HSE06@PBE gives BeZn2S2Te in Imm2 a calculated smallest direct gap of 2.217 eV.
hybrid DFT (HSE06) gives NaCu3O2 in R-3m (at 5 GPa) a calculated smallest direct gap of 2.822 eV.
rev-vdW-DF2 predicts that GeBi₃SbTe₇ in P3m1, No. 156 has a calculated smallest direct gap of 0.359 eV.
r²SCAN+D4 predicts that As₂Se₃ (arsenic triselenide) in C2/m, No. 12 has a calculated smallest direct gap of 0.839 eV. Experiment gives As2Se3 (phase not stated) a smallest direct gap of 2.2 eV (single crystal, optical absorption and photoconduction).
vdW-DF-C09 gives ordered Sc₀.₆In₀.₄N in R3̄m, No. 166 a calculated smallest direct gap of 1.199 eV.
PBE+D3 gives AuCl (gold(I) chloride) in P6₃mc, No. 186 (remark: doubtful: the gap is so narrow that the bands may be crossed or inverted) a calculated smallest direct gap of 0.179 eV.
HSE06@PBE gives ordered Al₀.₂₅Ga₀.₇₅P in P4̄3m, No. 215 ((001) in-plane biaxial strain of +2.4%) a calculated smallest direct gap of 1.990 eV.
HSE06+D3(BJ)-ATM predicts that In3GaAs4 in R3m (on the lattice of In3GaP4) has a calculated smallest direct gap of 0.891 eV. Experiment gives unstrained In0.75Ga0.25As (alloy, F-43m) a band gap of 0.57 eV (12 K, band-to-band photoluminescence peak).
PBE0@PBE predicts that CdS (cadmium sulfide) in P6₃mc, No. 186 has a calculated smallest direct gap of 2.780 eV. Experiment gives CdS (sphalerite, F-43m) a band gap of 2.4 eV.
DFT-PBEsol gives ordered W₀.₇₅Mo₀.₂₅O₃ in P4/mmm, No. 123 a calculated smallest direct gap of 0.241 eV.
hybrid DFT (HSE06) gives double perovskite Cs₂CuInBr₆ a calculated smallest direct gap of 0.364 eV.
MS2 predicts that HfPtSi in F4̄3m, No. 216 ((110) in-plane biaxial strain of +2%) has a calculated smallest direct gap of 1.857 eV.